Calculations on NbAs in P-6m2 with r2SCAN meta-GGA yield a bulk modulus B_0 of 169 GPa. Measurements on NbAs (tetragonal, I41md) find a bulk modulus of 180 GPa (high-pressure XRD).

With r2SCAN+rVV10, we obtain for Ba2Sr2GeTe2 in No. 43 a bulk modulus B_0 of 30 GPa.

Calculations on Li4CdZnIn4Se4S6 in No. 26 with r2SCAN+rVV10 yield a bulk modulus B_0 of 43 GPa.

Calculations on tetragonal spinel ferrous chromite with r2SCAN+U yield a bulk modulus B_0 of 193 GPa. As measured, FeCr2O4 (chromite, Fd-3m) has a bulk modulus of 197 GPa.

With r2SCAN meta-GGA, we obtain for Sc3Zr3In2 in R-3m a bulk modulus B_0 of 81 GPa.

Calculations on Ta2Fe3Co4Pd9 in No. 123 with r2SCAN meta-GGA yield a bulk modulus B_0 of 194 GPa.

Calculations on Li4GeTeSe3 in No. 31 with r2SCAN+rVV10 yield a bulk modulus B_0 of 23 GPa.

With r2SCAN meta-GGA, we obtain for YAl2Si2 in No. 164 a bulk modulus B_0 of 83 GPa.

With r2SCAN meta-GGA, we obtain for KTi6Ru6Al2Bi2 in No. 115 a bulk modulus B_0 of 82 GPa.

Calculations on Sr8O in Fm-3m with r2SCAN meta-GGA yield a bulk modulus B_0 of 14 GPa.

Calculations on NiWN2 in No. 194 with r2SCAN meta-GGA yield a bulk modulus B_0 of 296 GPa.

With r2SCAN+D4, we obtain for V2O5 in C2/m a bulk modulus B_0 of 55 GPa. As measured, V2O5 (Pmmn) has a bulk modulus of 50 GPa.